* Y10In3Bi3 (P-62m): r2SCAN+rVV10 (remark: the magnetic order is undecided) maximum atomic magnetic moment μ_max 0.10 μ_B, μ_0M 0.03 T, modulus of the electron spin polarization P(E_F) 11 %, ferromagnetic stabilization energy relative to the lowest competing magnetic order 0.0 meV per magnetic atom
* MgNiP4O12 (C2/c): r2SCAN+U maximum atomic magnetic moment μ_max 1.74 μ_B, μ_0M 0.00 T, ferromagnetic stabilization energy relative to the lowest competing magnetic order -2 meV per magnetic atom
* GdAgBi2 (P4/nmm): r2SCAN+rVV10 maximum atomic magnetic moment μ_max 7.11 μ_B, μ_0M 0.00 T, modulus of the electron spin polarization P(E_F) 0.00 %, ferromagnetic stabilization energy relative to the lowest competing magnetic order -10 meV per magnetic atom
* Ca2ScMn6Si6 (I4/mmm): r2SCAN maximum atomic magnetic moment μ_max 3.40 μ_B, μ_0M 0.00 T, modulus of the electron spin polarization P(E_F) 0.00 %, ferromagnetic stabilization energy relative to the lowest competing magnetic order -90 meV per magnetic atom
* MgMn2Ga2O8 (Imm2): r2SCAN+U maximum atomic magnetic moment μ_max 2.64 μ_B, μ_0M 0.00 T, ferromagnetic stabilization energy relative to the lowest competing magnetic order -3 meV per magnetic atom
* Er2Fe3Al (R-3m): r2SCAN (remark: 4f moments left out) maximum atomic magnetic moment μ_max 2.51 μ_B, μ_0M 0.00 T, modulus of the electron spin polarization P(E_F) 0.00 %, ferromagnetic stabilization energy relative to the lowest competing magnetic order -83 meV per magnetic atom
* Cr3Se8 (R-3): r2SCAN maximum atomic magnetic moment μ_max 2.84 μ_B, μ_0M 0.41 T, modulus of the electron spin polarization P(E_F) 13 %, ferromagnetic stabilization energy relative to the lowest competing magnetic order 36 meV per magnetic atom
* CoTi3Se6 (R-3): r2SCAN (remark: the magnetic order is undecided) maximum atomic magnetic moment μ_max 1.86 μ_B, μ_0M 0.00 T, modulus of the electron spin polarization P(E_F) 0.00 %, ferromagnetic stabilization energy relative to the lowest competing magnetic order -8 meV per magnetic atom
* MnPdO4 (Cmmm): r2SCAN maximum atomic magnetic moment μ_max 2.40 μ_B, μ_0M 0.00 T, ferromagnetic stabilization energy relative to the lowest competing magnetic order -23 meV per magnetic atom
* Lu3ZrO (Pm-3m): r2SCAN+rVV10 maximum atomic magnetic moment μ_max 0.96 μ_B, μ_0M 0.00 T, modulus of the electron spin polarization P(E_F) 0.00 %, ferromagnetic stabilization energy relative to the lowest competing magnetic order -43 meV per magnetic atom
* Fe2Ir (I4/mmm): r2SCAN maximum atomic magnetic moment μ_max 3.13 μ_B, μ_0M 2.08 T, modulus of the electron spin polarization P(E_F) 40 %, ferromagnetic stabilization energy relative to the lowest competing magnetic order 91 meV per magnetic atom
* TlMn3S6 (P-3m1): r2SCAN (remark: the magnetic order is undecided) maximum atomic magnetic moment μ_max 3.24 μ_B, μ_0M 0.56 T, modulus of the electron spin polarization P(E_F) 73 %, ferromagnetic stabilization energy relative to the lowest competing magnetic order 1 meV per magnetic atom
* hexagonal MnPtGa (P63/mmc): r2SCAN maximum atomic magnetic moment μ_max 4.03 μ_B, μ_0M 1.05 T, modulus of the electron spin polarization P(E_F) 2 %; vs expt.: saturation moment per atom 0.8767 μB (Ni2In type, powder, 4 K, VSM magnetometry)
* MnFe2 (Cmcm): r2SCAN (remark: the magnetic order is undecided) maximum atomic magnetic moment μ_max 3.61 μ_B, μ_0M 2.78 T, modulus of the electron spin polarization P(E_F) 52 %
* MnVO4 (Pnma): r2SCAN+U maximum atomic magnetic moment μ_max 3.30 μ_B, μ_0M 0.00 T, ferromagnetic stabilization energy relative to the lowest competing magnetic order -4 meV per magnetic atom
* Mg30CoAlO32 (P4/mmm): r2SCAN+U (remark: the magnetic order is undecided) maximum atomic magnetic moment μ_max 1.83 μ_B, μ_0M 0.04 T, ferromagnetic stabilization energy relative to the lowest competing magnetic order 0.0 meV per magnetic atom
* Co2Pd (Pnma): r2SCAN maximum atomic magnetic moment μ_max 2.13 μ_B, μ_0M 1.31 T, modulus of the electron spin polarization P(E_F) 70 %, ferromagnetic stabilization energy relative to the lowest competing magnetic order 165 meV per magnetic atom
* AuCrO4 (P-1): r2SCAN+U maximum atomic magnetic moment μ_max 0.90 μ_B, μ_0M 0.00 T, ferromagnetic stabilization energy relative to the lowest competing magnetic order -5 meV per magnetic atom
* Ti2NbO6 (P42/mnm): r2SCAN maximum atomic magnetic moment μ_max 0.27 μ_B, μ_0M 0.12 T, modulus of the electron spin polarization P(E_F) 90 %, ferromagnetic stabilization energy relative to the lowest competing magnetic order 12 meV per magnetic atom
* TaMnGe (P-62m): r2SCAN (remark: the magnetic order is undecided) maximum atomic magnetic moment μ_max 3.02 μ_B, μ_0M 0.21 T, modulus of the electron spin polarization P(E_F) 22 %, ferromagnetic stabilization energy relative to the lowest competing magnetic order -71 meV per magnetic atom
* Li3Ba3Ag2 (Cmcm): r2SCAN+rVV10 (remark: the magnetic order is undecided) maximum atomic magnetic moment μ_max 0.03 μ_B, μ_0M 0.02 T, modulus of the electron spin polarization P(E_F) 9 %
* TiCo4Ga3 (R-3m): r2SCAN maximum atomic magnetic moment μ_max 1.02 μ_B, μ_0M 0.00 T, modulus of the electron spin polarization P(E_F) 0.00 %, ferromagnetic stabilization energy relative to the lowest competing magnetic order -33 meV per magnetic atom
* Ba8HgN4 (R-3m): r2SCAN+rVV10 (remark: the magnetic order is undecided) maximum atomic magnetic moment μ_max 0.16 μ_B, μ_0M 0.00 T, modulus of the electron spin polarization P(E_F) 0.00 %, ferromagnetic stabilization energy relative to the lowest competing magnetic order -2 meV per magnetic atom
* Ca3IrO6 (R-3): r2SCAN maximum atomic magnetic moment μ_max 1.21 μ_B, μ_0M 0.00 T, ferromagnetic stabilization energy relative to the lowest competing magnetic order -23 meV per magnetic atom